First-principles data

Formula, Symmetry, Method, Average volume per atom [Å^3/atom], experiment
Si3Te4, C2/m, PBEsol, 25, -
In3NPSb, Cm, PET-OMAD-S (machine-learned potential), 24, -
Zn2GeSiAs4, I-4, HSE06, 22, -
SrO2, C2/c, HSE06, 15, SrO2 (I4/mmm): volume = 13.76 Å³/atom (diffraction)
TaCoP, Pnma, SOGGA11, 13, -
U2Fe2Sn, P4/mbm, MACE-MPA-0 (machine-learned potential), 18, volume = 18.34 Å³/atom (diffraction)
ScZr3Sb2P2, Cm, PBEsol, 21, -
Ni8Cu2Au, C2/m, EAM (force field), 12, -
Y3Au5, P-62m, OFR2, 22, -
DyCuSb2, P4/nmm, SevenNet-l3i5 (machine-learned potential), 23, -
RuO2, P42/mnm, MACE-MPA-0 (machine-learned potential), 11, volume = 10.45 Å³/atom (diffraction)
CsICl6, R-3m, PBEsol, 32, -
Pd6MnCoPt2Ni14, Fmm2, PBEsol, 12, -
Co5Pd2, C2/m, PBEsol, 12, -
Cu5NiSn2, Pmm2, PBEsol, 14, -
HfTiS2Se2, P2/m, r²SCAN+D3(BJ), 22, -
Pd5Au, C2/m, r²SCAN+SOC, 15, -
ZrTeS4, P2/m, LDA, 22, -
Sr2SiGeS6, Fm-3m, LDA, 21, -
HfTi4N5, Immm, PBEsol, 10, -
AgGe2P3, Cc, r2SCAN, 21, -
Cs2TlSb, P21/m, PBEsol, 47, -
K2CdGeO4, I-4, HSE06, 17, -
Na4SiCN4, C2/m, LDA, 13, -